Computed values

[r2SCAN+rVV10] KCl(100) [Fm-3m]/MgB4(101) [Pnma]: work of separation = 0.804 J/m², shortest distance across = 2.42 Å, interface dipole = -0.643 eV
[r2SCAN+rVV10] Co(111) [Fm-3m]/InF3(0001) [R-3c]: shortest distance across = 2.01 Å, interface dipole = -0.622 eV
[r²SCAN] CaGe/Ge(111) contact: interface energy = 0.647 J/m²
[r²SCAN] Cu2Gd4O (I4/mmm) (remark: the crystal is unstable): energy given off on taking up solid Mg = 0.45 eV per Mg atom
[GGA-PBEsol] NiSb2Y3Zr3 (P-62m): shear modulus = 43 GPa, Young's modulus = 111 GPa
[r2SCAN+rVV10] Fm-3m ScSb(100) on F-43m BeSe(110), fit 2 (remark: this method failed a lab check: work of separation): work of separation = 0.234 J/m²
[r²SCAN] C3Cr7 (P6_3mc): volume = 9.3 Å³ per atom [experiment: C3Cr7 (Pnma): volume = 9.63 Å³/atom (diffraction)]
[r2SCAN+rVV10 with HSE06 band edges] PtF4(100) [Fdd2] covered by Y2Si2O7(110) [C2/m]: valence offset (film less substrate) = -0.0452 eV, conduction offset (film less substrate) = 3.27 eV
[r2SCAN+rVV10] Im-3m Nb(100) on P4/nmm BaHCl(001) (remark: this method failed a lab check: work of separation): work of separation = 0.741 J/m²
[r²SCAN] CoSi/InGaP2(001) contact: interface energy = 1.71 J/m²
[r2SCAN+rVV10 with HSE06 band edges] BaNb7O9(001) [P4/mmm]/Ba3TiS5(001) [I4/mcm] stack (remark: this method failed a lab check: a barrier's change between two metals on one substrate): electron barrier = 0.365 eV, hole barrier = 1.84 eV
[r2SCAN+rVV10 with HSE06 band edges] Ca2PI(10-14) [R-3m] covered by NaCl(100) [Fm-3m]: valence offset (film less substrate) = -3.80 eV, conduction offset (film less substrate) = 0.558 eV
[r2SCAN+rVV10 with HSE06 band edges] Pnma Li3PO4(100) on Pmn21 AgCu2PS4(110): valence offset (film less substrate) = -1.94 eV, conduction offset (film less substrate) = 3.53 eV
[r2SCAN+rVV10] Cu(111) [Fm-3m]/MgI2(0001) [P-3m1] (remark: this method failed a lab check: work of separation): work of separation = 0.364 J/m²
[r2SCAN+rVV10 with HSE06 band edges] CdS(10-10) [P6_3mc] covered by CdBr2(0001) [P6_3mc] [4H polytype]: valence offset (film less substrate) = -1.67 eV, conduction offset (film less substrate) = 0.0233 eV
[r2SCAN+rVV10] I41/amd TiO2(101) on F-43m BeSe(110): work of separation = 1.23 J/m², shortest distance across = 1.59 Å, interface dipole = -0.940 eV
[r2SCAN+rVV10] NbPd3(001) [I4/mmm]/SnF4(001) [I4/mmm]: shortest distance across = 2.02 Å, interface dipole = -2.22 eV
[r2SCAN+rVV10] Tl(0001) contact to 1L-phosphorene: unrelaxed work of separation = 0.539 J/m², spacing = 3.11 Å, work function of the contact = 3.63 eV, change of vacuum level on adding the sheet = 0.714 eV
[r²SCAN] CDyOs2Si (Cmcm): density = 12.82 g/cm³, states at Fermi level = 0.408 per eV per atom
[r2SCAN+rVV10 with HSE06 band edges] TeO2(101) [P4_12_12] covered by ZnF2(100) [P4_2/mnm]: valence offset (film less substrate) = -2.60 eV, conduction offset (film less substrate) = -0.573 eV
[r2SCAN+rVV10 with HSE06 band edges] NiPS3(001) [C2/m] covered by CsCl(110) [Pm-3m]: valence offset (film less substrate) = 0.0898 eV, conduction offset (film less substrate) = 3.68 eV
[HSE06 + SOC] InGaAs (In fraction 0.875)/Al0.4375Ga0.5625As0.4375Sb0.5625 heterostructure, (001) orientation, at the in-plane lattice constant of In0.375Al0.625As: electron barrier from the first layer into the second = 1.11 eV, hole barrier from the first layer into the second = -0.177 eV, calculated first layer's gap = 0.376 eV, calculated second layer's gap = 1.31 eV
[r2SCAN+rVV10 with HSE06 band edges] Y3Al5O12(100) [Ia-3d] covered by NaBr(100) [Fm-3m], lattice match 2: valence offset (film less substrate) = 0.641 eV, conduction offset (film less substrate) = -0.268 eV
[r2SCAN+rVV10] SrCl2(111) [Fm-3m]/InN(11-20) [P6_3mc]: work of separation = 0.653 J/m², shortest distance across = 2.59 Å, interface dipole = 0.0908 eV
[r2SCAN+rVV10 with HSE06 band edges] NiWO4(010) [P2/c] covered by BeF2(10-10) [P3_121]: valence offset (film less substrate) = -2.78 eV, conduction offset (film less substrate) = 4.40 eV
[r2SCAN+rVV10 with HSE06 band edges] monolayer SnSe2 on PtTe2 (remark: this method failed a lab check: a barrier's change between two contacts, against spectra): electron barrier = 0.173 eV, hole barrier = 1.26 eV
[r²SCAN] B4TaZr (P6/mmm): bulk modulus = 278 GPa
[r2SCAN+rVV10] Al2ScZr5 (P4/mmm), partner: MgO(001): work of adhesion to MgO(001) by r2SCAN+rVV10 = 2.00 J/m²
[r²SCAN] Bi2Ir2O7 (Fd-3m): shear modulus = 90 GPa, Young's modulus = 235 GPa
[r2SCAN+rVV10] BaO(100) [Fm-3m]/SrTiO3(100) [Pm-3m], lattice match 2: work of separation = 1.08 J/m², shortest distance across = 1.85 Å, interface dipole = -2.65 eV
[r2SCAN+rVV10 with HSE06 band edges] Sr2Sn(001) [Pnma] covered by ZnS(100) [F-43m]: valence offset (film less substrate) = -2.05 eV, conduction offset (film less substrate) = 0.827 eV
[r²SCAN] C4TaV5 (C2/m): shear modulus = 121 GPa, Young's modulus = 312 GPa